Computed values

DFT-PBEsol predicts that a (101) slab of AgF2 (I4/mcm) (11.1 Å film) has a calculated bandgap energy of 0.00 eV. Experiment gives bulk AgF2 (alpha-AgF2, Pbca) a band gap of 2.2 eV (ceramic, spectroscopic ellipsometry).
r²SCAN-L gives MgAlScCd (I4/mmm) a calculated bandgap energy of 0.00 eV.
HSE03 predicts that the (10-10) surface of MgRh3In2 (P-3m1) (3.9 Å film) has a calculated bandgap energy of 0.00 eV.
HSE06+D3(BJ) predicts that Sb4SeSTe4 (Pm) has a calculated bandgap energy of 0.26 eV.